Within PBE, a sheet of SnSe (remark: doubtful: the cell's symmetry or starting geometry may have kept it from a lower structure) is found to have a theoretical lowest direct band-gap energy E_dir of 0.775 eV.
An ultrathin sheet of GeSb2SeTe3 (uniaxial Δa/a0 = +1%, with a the shortest lattice vector) was studied in HSE06 (remark: doubtful: the step to a band edge, which was taken from another method's bands, may not hold here), where its ionisation energy equals 5.27 eV.
CdHg2Zn2Te5 in Imm2 was studied in PET-OMAD-S+D3(BJ) (machine-learned potential) (remark: without LO-TO splitting), where its ω_max(Γ) equals 191 cm-1.
NdLaCo10 intermetallic in Pmmm, no. 47 ((100) in-plane biaxial strain of -0.5%) was studied in PBE (remark: doubtful), where its density of states N(E) averaged over approximately EF ± 0.4 eV equals 2.225 states/eV per atom and its spin polarisation of the electronic states near the Fermi level equals -14.40 %.
Within PET-OMAD-S (machine-learned potential), CsO3Br in R3m, no. 160 (remark: without LO-TO splitting) is found to have an ω_max(Γ) of 773 cm-1.
Within PET-OMat-S (machine-learned potential), ordered Si0.1Ge0.9 in Imm2, no. 44 is found to have a bulk modulus B0 of 58 GPa.
Within PBEsol, TaZr2N3 (tantalum zirconium nitride) in I4/mmm, no. 139 (+4.5% axial strain along [100] at fixed cross-section) (remark: doubtful) is found to have a strain energy of 30.41 meV per atom.
AsPS3 in C2/m, no. 12 (in the AsPSe3 lattice) was studied in PBE+D3(BJ), where its mean NN distance equals 2.271 Å and its average distance from the S site to its 3 nearest neighbors equals 2.457 Å.
Cu4CoNiSn2 intermetallic in Amm2, no. 38 (+1.2% [001] uniaxial strain) was studied in PBE, where its theoretical band gap equals 0.00 eV.
Within PBE+U, SrMnGa4O8 (strontium manganese gallium oxide) in Imm2, no. 44 is found to have a net magnetization of 0.36 μB/atom.
NbMo3S8 (niobium molybdenum sulfide) in Pmm2, no. 25 (+3% [001] uniaxial strain) was studied in r2SCAN+D3(BJ), where its theoretical band gap equals 0.00 eV.
Within PBEsol, In2Al2GaN5 (indium aluminum gallium nitride) in C2, no. 5 is found to have an average distance from the N site to its 4 nearest neighbors of 2.012 Å.
Within PBE+D3(BJ), GaBNAs in P-6m2, no. 187 is found to have a stiffness matrix element C13 of 3.80 GPa, a stiffness matrix element C33 of 32.68 GPa, a stiffness matrix element C44 of 6.63 GPa and a ν_VRH of 0.260.
Within PBEsol, Ga5Al3As2Sb6 in Pm, no. 6 is found to have a shortest As–neighbor distance in the first coordination shell of 2.480 Å and a d_max from As to its first coordination shell of 2.536 Å.
Ba2VTaO6 (barium vanadium tantalum oxide) in P4/mmm, no. 123 was studied in PBEsol, where its heat of formation equals -2.94 eV atom⁻¹.
As measured, PbSe0.5Te0.5 (alloy, Fm-3m) has a band gap of 0.3 eV (300 K, optical gap). Within revPBE, ordered PbSe0.5Te0.5 in R-3m, no. 166 is found to have a theoretical band gap of 0.67 eV.